First-principles data

formula; space group; functional; remark; V/N [Å3/atom]; experiment
rhombohedral NiAgCu2; R-3m; GGA-PBEsol; -; 12.5; -
Ta5Ru6Pt; Immm; r²SCAN; -; 15.5; -
Ag7In3; C2/m; GGA-PBEsol; -; 18.0; -
TaNb2WS8; Pmm2; rev-vdW-DF2; -; 19.1; -
BaSrCd2Hg2; Imm2; PET-OMAD-S (machine-learned potential); -; 27.5; -
Cu3AgV4O12; Im-3; PET-MAD-S 1.6 (machine-learned potential); -; 9.5; volume = 9.64 Å³/atom (300 K, diffraction)
tetragonal BaVNiP2; I-4m2; MACE-MPA-0 (machine-learned potential); -; 19.6; -
InBi; I4/m; PET-OMAD-S (machine-learned potential); -; 29.3; InBi (P4/nmm): volume = 29.88 Å³/atom (diffraction)
hexagonal IrB; P-6m2; SOGGA; -; 10.6; -
NbOBr2; C2; r2SCAN+D3(BJ); -; 23.0; -
ZrPb; Pnma; GGA-PBEsol; -; 23.9; -
monoclinic PbGeSi2C2Sn2; C2; SevenNet-0 (machine-learned potential); -; 19.9; -
Pd4MnPt5Ni4; Amm2; r²SCAN; -; 13.8; -
rhombohedral Sc2SbS; R3m; r2SCAN+SOC; -; 21.4; -
monoclinic Nb2TaMo2W4; C2/m; r²SCAN; -; 16.4; -
monoclinic Mg4Ce2PtCu; Pm; SevenNet-l3i5 (machine-learned potential); -; 22.8; -
rhombohedral Ti3VTe8; R-3m; r2SCAN+D3(BJ); -; 27.6; -
monoclinic Sr4YPt4; C2/m; r²SCAN; -; 27.8; -
tetragonal TiS; I41md; r²SCAN; -; 14.8; TiS (R-3m): volume = 14.86 Å³/atom (diffraction)
cubic Ba2UNiO6; Fm-3m; HISS; -; 14.3; -
monoclinic ScNbFeSiGe; Cm; r²SCAN; -; 15.6; -
orthorhombic Ti6V6MnCu2; Fmmm; PET-OMat-S (machine-learned potential); -; 14.4; -
orthorhombic Pb8Mg2TeS5Se4; Amm2; r²SCAN; -; 27.3; -
rhombohedral Ba3CaSr4Cd8; R3m; HSE06; -; 41.5; -
monoclinic Sn2Ge6S4Te3Se; Cm; GGA-PBEsol; -; 23.2; -
orthorhombic MnPt3Cu; Cmcm; r²SCAN; not the ground state; 14.3; -
InAl3As4; Pmm2; GFN1-xTB (tight binding); -; 22.6; -
tetragonal LaY2In3; P4/mmm; HSE06; -; 27.9; -
monoclinic In4Se3S; Pm; MACE-MPA-0+D3(BJ) (machine-learned potential); -; 29.4; -
rhombohedral Rh4Cu; R-3m; PET-OMAD-S (machine-learned potential); -; 13.1; -
rhombohedral Zr2C; R-3m; SevenNet-l3i5 (machine-learned potential); -; 18.0; -
orthorhombic CrCoP; Pnma; GGA-PBEsol; -; 10.7; -